crystal	symmetry	case	functional	result	observed
BGaNP	P-6m2, No. 187	+2.4% uniaxial deformation along [11-20]	PBE+D3(BJ)	lattice constant a 3.198 Å; c lattice constant 6.709 Å; ρ 3.453 g/cm^3; mean nearest-neighbour distance 1.851 Å; shortest P–neighbor distance in the first coordination shell 1.846 Å; longest P bond length in the first coordination shell 1.869 Å	-
tellurium (Te)	Pm-3m, No. 221	P = 3 GPa	DFT (PBEsol)	lattice constant a 3.104 Å; ρ 7.087 g/cm^3; mean nearest-neighbour distance 3.104 Å; shortest Te–neighbor distance in the first coordination shell 3.104 Å; longest Te bond length in the first coordination shell 3.104 Å; relative volume change -4.454 %	Te (hexagonal (trigonal symmetry), P3121) at ambient pressure: density 6.24 g/cm³ (298 K)
AlMo₂W	P2/m, No. 10	under biaxial strain of +1.6% in the (100) plane	r2SCAN meta-GGA	lattice constant a 2.688 Å; lattice parameter b 4.468 Å; c lattice constant 5.398 Å; ρ 10.55 g/cm^3; mean nearest-neighbour distance 2.666 Å; shortest W–neighbor distance in the first coordination shell 2.688 Å	-
half-Heusler MnPtSn	F-43m	-	DFT (PBEsol)	lattice constant a 6.118 Å; ρ 10.69 g/cm^3; mean nearest-neighbour distance 2.649 Å; shortest Mn–neighbor distance in the first coordination shell 2.649 Å; longest Mn bond length in the first coordination shell 2.649 Å	a = 6.263 Å (diffraction)
ordered Sn₀.₅Si₀.₅O₂	Cmmm, No. 65	under biaxial strain of +1% in the (010) plane	DFT (PBEsol)	lattice constant a 6.338 Å; lattice parameter b 6.423 Å; c lattice constant 2.986 Å; ρ 5.759 g/cm^3; mean nearest-neighbour distance 1.855 Å; shortest O–neighbor distance in the first coordination shell 1.780 Å	-
MgS₂TeZn₂	Imm2, No. 44	-	DFT (PBE)	lattice constant a 4.069 Å; lattice parameter b 4.118 Å; c lattice constant 17.32 Å; ρ 3.968 g/cm^3; mean nearest-neighbour distance 2.453 Å	-
CoRhRu₂	Pmm2, No. 25	under biaxial strain of +3% in the (001) plane	DFT (PBEsol)	lattice constant a 2.745 Å; lattice parameter b 4.289 Å; c lattice constant 4.481 Å; ρ 11.46 g/cm^3; mean nearest-neighbour distance 2.596 Å; shortest Co–neighbor distance in the first coordination shell 2.604 Å	-
As₂Ga₇P₅	R3m, No. 160	-	DFT (PBE)	lattice constant a 3.940 Å; c lattice constant 67.56 Å; ρ 4.347 g/cm^3; mean nearest-neighbour distance 2.395 Å; shortest P–neighbor distance in the first coordination shell 2.381 Å; longest P bond length in the first coordination shell 2.404 Å	-
CoIr₃Ni₂Si₃	P3m1, No. 156	-	r2SCAN meta-GGA	lattice constant a 3.816 Å; c lattice constant 9.755 Å; ρ 11.30 g/cm^3; mean nearest-neighbour distance 2.321 Å	-
ordered Hf₀.₅Zr₀.₅O₂	P2₁/m, No. 11	under biaxial strain of +2% in the (001) plane	DFT (PBEsol)	lattice constant a 5.256 Å; lattice parameter b 3.642 Å; c lattice constant 7.029 Å; ρ 8.237 g/cm^3; mean nearest-neighbour distance 2.054 Å; shortest Hf–neighbor distance in the first coordination shell 2.038 Å	-
ordered Si₀.₅Ge₀.₄Sn₀.₁	R3m, No. 160	under biaxial strain of +1.6% in the (0001) plane	DFT (PBE)	lattice constant a 4.083 Å; c lattice constant 49.19 Å; ρ 3.856 g/cm^3; mean nearest-neighbour distance 2.439 Å; shortest Si–neighbor distance in the first coordination shell 2.369 Å; longest Si bond length in the first coordination shell 2.477 Å	-
ordered In₀.₆Ga₀.₄As	Cm, No. 8	-	DFT (PBE)	lattice constant a 14.10 Å; lattice parameter b 4.247 Å; c lattice constant 10.40 Å; ρ 5.257 g/cm^3; mean nearest-neighbour distance 2.545 Å; β angle of the conventional unit cell 119.5 deg	-